CrIr3 (Pm-3m) (+0.75% biaxial strain in the (110) plane) was studied in DFT-PBEsol, where its magnetic moment equals 0.3 μB per atom.

LaEr2Al (P4/mmm) (on the lattice of LaEr2In) was studied in DFT-r2SCAN, where its magnetic moment equals 1.4 μB per atom.

Within DFT-r2SCAN, NbWMoO9 (P3m1) (remark: doubtful) is found to have a magnetic moment of 0.1 μB per atom.

Cs2PuBrCl5 (#8) was studied in PBEsol+U, where its magnetic moment equals 0.4 μB per atom.

Within DFT-PBEsol, Sr2MnSeO6 (#87) (at the lattice parameters of Sr2MnTeO6) is found to have a magnetic moment of 0.3 μB per atom.

Within PBEsol+SOC, RuCo2Ag (P3m1) (at 9 GPa) is found to have a magnetic moment of 0.7 μB per atom.

In experiments on unstrained MnFe2Si (Fm-3m), the saturation moment per atom is 0.525 μB (magnetization). MnFe2Si (#225) ([110]–[001] shear strain: +2.4%) was studied in MS2, where its magnetic moment equals 0.8 μB per atom.

Within DFT-PBEsol, NiSnF6 (R-3) (at 5 GPa) is found to have a magnetic moment of 0.2 μB per atom.